r2SCAN+rVV10 run on CrSiO₃ (space group Pmma), moments aligned ↑↑↓ finished: magnetic moment = 0.27 μB/atom
vdW-DF-C09 run on CuNiO₂ (space group R-3m) finished: magnetic moment = 0.24 μB/atom
HSE06 run on MnRhCoSi (space group F-43m), ε_biax = -3% in the (001) plane finished: magnetic moment = 1.26 μB/atom
HSE06 run on Cd₃MnS₃Se (space group Amm2), ε_biax = +1% in the (001) plane finished: magnetic moment = 0.62 μB/atom
rev-vdW-DF2 run on TiVPtS6 (space group Cm), -2% biaxial strain in the (010) plane finished: magnetic moment = 0.11 μB/atom
LDA run on ReNiSn (space group P-43m) finished: magnetic moment = 0.00 μB/atom
r2SCAN run on Co₂B (space group I4/mcm), +1% axial strain in the [110] direction finished: magnetic moment = 0.90 μB/atom [measured: unstrained Co2B (Al2Cu type, I4/mcm): saturation moment per atom = 0.507 μB (bulk magnetic measurements)]
EV93 run on Na₃Mn₂BiO₆ (space group C2), (001) plane strained biaxially by +2.25%, remaining dimensions unchanged finished: magnetic moment = 0.00 μB/atom
r2SCAN run on IrNi₇ (space group Fm-3m) finished: magnetic moment = 0.73 μB/atom
r2SCAN run on VTeS (space group P2/m), ferromagnetically ordered finished: magnetic moment = 0.34 μB/atom
HSE06 run on Cs₂CaMn₂Te₄ (space group C2/m), ε_biax = +2.4% in the (010) plane finished: magnetic moment = 0.00 μB/atom
PBEsol run on UPdZn (space group P-62m) (remark: not the ground state) finished: magnetic moment = 0.72 μB/atom
r2SCAN run on Ta₄Fe₅Ge (space group P4/mmm) finished: magnetic moment = 0.68 μB/atom
AM05 run on PuPt₃ (space group Pm-3m) (remark: doubtful) finished: magnetic moment = 1.09 μB/atom
LDA run on MnPb2 (space group I4/mcm) (remark: not the ground state) finished: magnetic moment = 0.88 μB/atom
r2SCAN run on CaFeAgSi₂ (space group I-4m2) (remark: not the ground state) finished: magnetic moment = 0.60 μB/atom
r2SCAN run on CrPt5P (space group P4/mmm), spins parallel finished: magnetic moment = 0.49 μB/atom
PBEsol run on Ni₃Co (space group P6₃/mmc), ε_biax = -2.4% in the (0001) plane finished: magnetic moment = 0.89 μB/atom [measured: unstrained Co0.25Ni0.75 (alloy, fcc, Fm-3m): saturation moment per atom = 0.876 μB (298 K)]
r2SCAN run on C₄H₁₂Br₄FeP (space group F-43m), 1 GPa finished: magnetic moment = 0.23 μB/atom
LDA run on FeCo2Ga (space group Fm-3m) finished: magnetic moment = 1.21 μB/atom [measured: saturation moment per atom = 1.26 μB]
LDA run on CrGeO₃ (space group Pmma), ferromagnetically ordered finished: magnetic moment = 0.77 μB/atom
HSEsol run on Na2FeBr4 (space group Cmmm), spins parallel finished: magnetic moment = 0.57 μB/atom
r2SCAN run on Sb2RuFeO6 (space group Cm), -3% uniaxial strain along [100] finished: magnetic moment = 0.60 μB/atom
TASK run on Ti₃Cr₃CN₅ (space group P3m1) finished: magnetic moment = 0.72 μB/atom